Computed values

Within r2SCAN meta-GGA, cubic perovskite LaAlO₃ is found to have a net moment of 0.00 μB per atom. Within r2SCAN meta-GGA, triclinic Hf₇N₈ in #2 is found to have a shear modulus of 170 GPa and a Young's modulus of 415 GPa. Within r2SCAN meta-GGA, cubic La₃AlO in #221 is found to have a ratio of the second-greatest to the greatest of the three principal plasma energies of 1, a share of sunlight that a flat surface absorbs of 40 %, a transmittance of daylight through a film 200 nm thick of 0.00 %, a plasmonic quality −ε1/ε2 at 555 nm of 0.42, a reflectance at 555 nm of 59 % and a contrast of the reflectance between polarisations at 555 nm of 0 points. orthorhombic SrSnO3 in Pnma was studied in Boltzmann equation in r²SCAN, where its share of the lattice thermal conductivity that is tunnelling between modes at 300 K by the Boltzmann equation in r2SCAN equals 9.51 %, its ratio of the best direction's lattice thermal conductivity to the worst's at 300 K by the Boltzmann equation in r2SCAN equals 1.06, its lattice thermal conductivity in its worst direction at 300 K by the Boltzmann equation in r2SCAN equals 4.71 W/(m K), its mean width of the phonons, as a share of their frequency, at 300 K by the Boltzmann equation in r2SCAN equals 2.64 %, its mean lattice thermal conductivity at 300 K by the Boltzmann equation in r2SCAN equals 4.87 W/(m K) and its mean lattice thermal conductivity in r2SCAN at 300 K in grains of 20 nm equals 2.56 W/(m K). Experiment gives it a thermal conductivity of 4.5 W/(m K) (polycrystal, 295 K). Within r²SCAN+rVV10, a (100)-oriented cubic BiRhS surface in #198 is found to have an ionization potential of 4.69 eV. Within r²SCAN+rVV10, tetragonal Li₂BeI₄ in #121 is found to have a lattice thermal conductivity along a at 300 K by the Boltzmann equation in r2SCAN of 0.86 W/(m K), a lattice thermal conductivity along b at 300 K by the Boltzmann equation in r2SCAN of 0.86 W/(m K), a lattice thermal conductivity along c at 300 K by the Boltzmann equation in r2SCAN of 1.33 W/(m K), a free path beyond which half of the heat is carried at 300 K by the Boltzmann equation in r2SCAN of 11.2 nm, a mean lattice thermal conductivity with one isotope of each element at 300 K by the Boltzmann equation in r2SCAN of 1.02 W/(m K) and a share of the heat-carrying phonons' scattering that is by four-phonon collisions at 300 K by the Boltzmann equation in r2SCAN of 20.7 %. Ga4SnSb2Te in I-4 was studied in r²SCAN+rVV10, where its volume equals 28.9 Å³ per atom. Within r²SCAN+rVV10, BiSb3Te6 in R3m is found to have a bulk modulus of 31 GPa. As measured, Bi0.5Sb1.5Te3 (alloy, R-3m) has a bulk modulus of 43.7 GPa (initial sample before powdering, 4 mass% excess Te, ultrasonic).